Simulation summary

Within DFT-r2SCAN, PrThCo4 (space group #160) (remark: 4f moments left out) is found to have a highest magnetic moment on any atom of 1.60 μB, a magnetization of 0.00 T and a magnitude of the spin polarization at the Fermi level of 0.00 %. Within r2SCAN+U, YCrTeO6 (space group #163) is found to have a highest magnetic moment on any atom of 2.42 μB, a magnetization of 0.00 T and an E(lowest non-FM order) − E(FM) of -5 meV per magnetic atom. Within DFT-r2SCAN, LuCo4In (space group #216) is found to have a highest magnetic moment on any atom of 1.83 μB, a magnetization of 0.87 T, a magnitude of the spin polarization at the Fermi level of 57 % and an E(lowest non-FM order) − E(FM) of 43 meV per magnetic atom. In the lab, it shows a saturation moment per atom of 0.5717 μB (single crystal, 5 K, SQUID magnetometry). Y15CrAu16 (space group #225) was studied in DFT-PBEsol, where its highest magnetic moment on any atom equals 3.89 μB, its magnetization equals 0.00 T, its magnitude of the spin polarization at the Fermi level equals 0.00 % and its E(lowest non-FM order) − E(FM) equals -7 meV per magnetic atom. PdGa3(NO2)4(NO3)16 (space group #5) was studied in r2SCAN+rVV10 (remark: the magnetic order is undecided), where its highest magnetic moment on any atom equals 1.56 μB, its magnetization equals 0.04 T and its E(lowest non-FM order) − E(FM) equals 0.0 meV per magnetic atom. orthorhombic YFeO3 (space group Pnma) was studied in r2SCAN+U, where its highest magnetic moment on any atom equals 3.94 μB, its magnetization equals 0.00 T and its E(lowest non-FM order) − E(FM) equals -206 meV per magnetic atom. As measured, it has a saturation magnetisation of 0.01049 T (weak ferromagnetism of canted antiferromagnet). Within r2SCAN+U, Ba7SrNi8F32 (space group P1) is found to have a highest magnetic moment on any atom of 1.73 μB, a magnetization of 0.00 T and an E(lowest non-FM order) − E(FM) of -30 meV per magnetic atom. CrSn15O32 (space group Fmmm) was studied in B3LYP (remark: the magnetic order is undecided), where its highest magnetic moment on any atom equals 1.75 μB and its magnetization equals 0.04 T. Ba2Rh3 (space group P-3m1) was studied in DFT-r2SCAN, where its highest magnetic moment on any atom equals 0.41 μB, its magnetization equals 0.13 T, its magnitude of the spin polarization at the Fermi level equals 60 % and its E(lowest non-FM order) − E(FM) equals 7 meV per magnetic atom. Eu3Ti2O7 (space group #139) was studied in DFT-r2SCAN (remark: the magnetic order is undecided), where its highest magnetic moment on any atom equals 6.72 μB, its magnetization equals 1.60 T, its magnitude of the spin polarization at the Fermi level equals 85 % and its E(lowest non-FM order) − E(FM) equals 1 meV per magnetic atom. Within r2SCAN+rVV10, CeSmSi (space group #139) (remark: 4f moments left out) is found to have a highest magnetic moment on any atom of 0.64 μB, a magnetization of 0.17 T, a magnitude of the spin polarization at the Fermi level of 27 % and an E(lowest non-FM order) − E(FM) of 27 meV per magnetic atom. BaCu8Mg2V6O26 (space group #6) was studied in r2SCAN+U, where its highest magnetic moment on any atom equals 0.66 μB, its magnetization equals 0.00 T and its E(lowest non-FM order) − E(FM) equals -17 meV per magnetic atom. Within r2SCAN+rVV10, Pr5AgSn3 (space group #193) (remark: 4f moments left out) is found to have a highest magnetic moment on any atom of 0.34 μB, a magnetization of 0.08 T, a magnitude of the spin polarization at the Fermi level of 65 % and an E(lowest non-FM order) − E(FM) of 16 meV per magnetic atom. Ba2In (space group #62) was studied in DFT-r2SCAN (remark: the magnetic order is undecided), where its highest magnetic moment on any atom equals 0.14 μB, its magnetization equals 0.04 T and its magnitude of the spin polarization at the Fermi level equals 17 %. α-copper(II) iodate was studied in r2SCAN+U, where its highest magnetic moment on any atom equals 0.74 μB, its magnetization equals 0.00 T and its E(lowest non-FM order) − E(FM) equals -1 meV per magnetic atom. Within DFT-r2SCAN, Bi2CoFeO6 (space group #146) is found to have a highest magnetic moment on any atom of 3.74 μB, a magnetization of 0.00 T and an E(lowest non-FM order) − E(FM) of -18 meV per magnetic atom. Bi2Mn13Ga4Si2O28 (space group C2/m) was studied in r2SCAN+U (remark: the magnetic order is undecided), where its highest magnetic moment on any atom equals 4.30 μB, its magnetization equals 0.10 T and its E(lowest non-FM order) − E(FM) equals -47 meV per magnetic atom. MnNb3O6 (space group #12) was studied in DFT-r2SCAN, where its highest magnetic moment on any atom equals 4.26 μB, its magnetization equals 0.00 T and its E(lowest non-FM order) − E(FM) equals -18 meV per magnetic atom. Within r2SCAN+rVV10, Eu2Zn2P3 (space group #12) is found to have a highest magnetic moment on any atom of 6.78 μB, a magnetization of 1.14 T, a magnitude of the spin polarization at the Fermi level of 61 % and an E(lowest non-FM order) − E(FM) of 6 meV per magnetic atom. orthorhombic yttrium nickelate was studied in DFT-r2SCAN, where its highest magnetic moment on any atom equals 0.94 μB, its magnetization equals 0.22 T, its magnitude of the spin polarization at the Fermi level equals 100 % and its E(lowest non-FM order) − E(FM) equals 43 meV per magnetic atom. When YNiO3 (monoclinic perovskite, P21/c) is measured, the ordered moment is 0.7 μB (for Ni, Ni4+ site of charge-disproportionated structure). Within DFT-r2SCAN, Sr3Fe2O4Cl2 (space group I4/mmm) is found to have a highest magnetic moment on any atom of 3.34 μB, a magnetization of 0.00 T and an E(lowest non-FM order) − E(FM) of -184 meV per magnetic atom. Experimentally, it has an ordered moment of 2.82 μB (for Fe). Within DFT-r2SCAN, Sc2Al (space group #194) (remark: the magnetic order is undecided) is found to have a highest magnetic moment on any atom of 0.32 μB, a magnetization of 0.14 T, a magnitude of the spin polarization at the Fermi level of 54 % and an E(lowest non-FM order) − E(FM) of 2 meV per magnetic atom. Y8TcSi7O28 (space group #1) was studied in PBE0 (remark: the magnetic order is undecided), where its highest magnetic moment on any atom equals 0.49 μB and its magnetization equals 0.02 T. Eu7GdEr8Te16 (space group #166) was studied in r2SCAN+rVV10 (remark: 4f moments left out; the magnetic order is undecided), where its highest magnetic moment on any atom equals 7.14 μB, its magnetization equals 0.17 T, its magnitude of the spin polarization at the Fermi level equals 2 % and its E(lowest non-FM order) − E(FM) equals -2 meV per magnetic atom. Within DFT-r2SCAN, ZnZr6N4 (space group #194) (remark: the magnetic order is undecided) is found to have a highest magnetic moment on any atom of 0.07 μB, a magnetization of 0.06 T, a magnitude of the spin polarization at the Fermi level of 24 % and an E(lowest non-FM order) − E(FM) of 1 meV per magnetic atom. YMnSi (space group #62) was studied in DFT-r2SCAN, where its highest magnetic moment on any atom equals 3.66 μB, its magnetization equals 0.00 T, its magnitude of the spin polarization at the Fermi level equals 0.00 % and its E(lowest non-FM order) − E(FM) equals -116 meV per magnetic atom. Within DFT-r2SCAN, Mn5Fe (space group #123) is found to have a highest magnetic moment on any atom of 3.81 μB, a magnetization of 0.80 T and a magnitude of the spin polarization at the Fermi level of 30 %. Within DFT-r2SCAN, LaScGe (space group #139) is found to have a highest magnetic moment on any atom of 0.26 μB, a magnetization of 0.15 T, a magnitude of the spin polarization at the Fermi level of 61 % and an E(lowest non-FM order) − E(FM) of 8 meV per magnetic atom. Within DFT-HSE06, GeVO(PO4) (space group #33) is found to have a highest magnetic moment on any atom of 1.51 μB, a magnetization of 0.00 T and an E(lowest non-FM order) − E(FM) of -1 meV per magnetic atom. Within r2SCAN+rVV10, spinel MnRh2O4 is found to have a highest magnetic moment on any atom of 3.91 μB, a magnetization of 0.00 T and an E(lowest non-FM order) − E(FM) of -18 meV per magnetic atom. Ho8Cr7O28(NO4) (space group #23) was studied in r2SCAN+U (remark: 4f moments left out), where its highest magnetic moment on any atom equals 0.80 μB, its magnetization equals 0.13 T and its E(lowest non-FM order) − E(FM) equals 4 meV per magnetic atom. CrCoB3 (space group #63) was studied in DFT-r2SCAN, where its highest magnetic moment on any atom equals 1.68 μB, its magnetization equals 0.00 T, its magnitude of the spin polarization at the Fermi level equals 0.00 % and its E(lowest non-FM order) − E(FM) equals -34 meV per magnetic atom.